compound & symmetry & experiment & theory & result \\
\hline
Rb$_2$NaMnF$_6$ & I4/mmm & volume = 15.15 Å³/atom (diffraction) & HSE06 & volume 15.5 Å³ per atom \\
LiVO$_3$ (lithium metavanadate) & R$\bar{3}$ & - & strained cells' levels (r2SCAN, without spin-orbit coupling) & electrons' deformation potential 1.5 eV \\